Simulation summary

LaYbO3 perovskite; r2SCAN; energy above hull 0.0 meV/atom; cohesive energy 6.47 eV/atom; density 8.10 g/cm³; formation energy with spin-orbit coupling -3.602 eV/atom
CuAlSeS (Cc), free holes; HSE06 + spin-orbit coupling; highest power factor over relaxation time (with a coefficient of at least 100 microvolt per K, 300 K) 6.1 ×10¹⁰ W/(m K² s)
TbVO4 (I41/amd); r2SCAN (remark: without LO-TO splitting); highest zone-center phonon frequency 915 cm⁻¹ [experiment: highest zone-centre phonon 882 cm⁻¹ (Raman)]
BiZn2O2(PO4) (Pnma), at 300 K; r2SCAN; lattice thermal conductivity 2.7 W/(m K); isotopically pure lattice thermal conductivity 2.7 W/(m K); lattice thermal conductivity in 100 nm grains 2.1 W/(m K); lattice thermal diffusivity 1.1 mm²/s; isochoric heat capacity 2.49 MJ/(m³ K); heat capacity weighted anharmonic linewidth percent of frequency 3.9